Compound	Symmetry	Case	experiment	Theory	Remark	Formation energy [eV per atom]
Al3In3Ga2P6As2	#1	-	-	r²SCAN+rVV10	doubtful: it includes the strain energy of another functional's geometry	-0.50
YNi5	#191	-	formation enthalpy -204.6 kJ/mol (298 K, experimental value quoted from Pasturel et al.)	DFT-LDA	doubtful	-0.35
In3Al2As2Sb3	Imm2	-	-	rev-vdW-DF2	doubtful: it includes the strain energy of another functional's geometry	-0.17
BiSbSeTe2	C2/m	sheet, 1 layer	-	PBE+D3(BJ)	-	-0.16
NiCu	#187	-	-	DFT (PBEsol)	-	0.02
LiNbO3	#12	-	LiNbO3 (hexagonal, R3c): formation enthalpy -1365.2 kJ/mol (298 K)	SevenNet-0 (machine-learned potential)	-	-2.45
KNaTaNbO6	#25	-	-	vdW-DF2	doubtful: it includes the strain energy of another functional's geometry	-2.95
Cs3K3ZnSe4	#186	-	-	DFT (PBEsol)	doubtful: it includes the strain energy of another functional's geometry	-1.19